{"formula": "YSc4In2N7", "sg": "R3m", "case": "-1% biaxial strain in the (11-20) plane", "xc": "PBEsol", "hole conductivity effective mass (directional harmonic mean) [m_0]": 0.399, "energy difference ΔE with respect to the unstrained lattice [meV atom⁻¹]": 3.369, "avg. in-plane stress (+ = tension) [GPa]": -4.337}
{"formula": "InCrO3", "sg": "R3c", "case": "+2% biaxial strain in the (11-20) plane, other dimensions held", "xc": "LDA", "largest atomic spin magnetic moment [μ_B]": 3.047, "measured": "InCrO3 (Pnma): ordered moment 2.5 μB (for Cr, at 1.5 K, by neutron diffraction, on a polycrystal)"}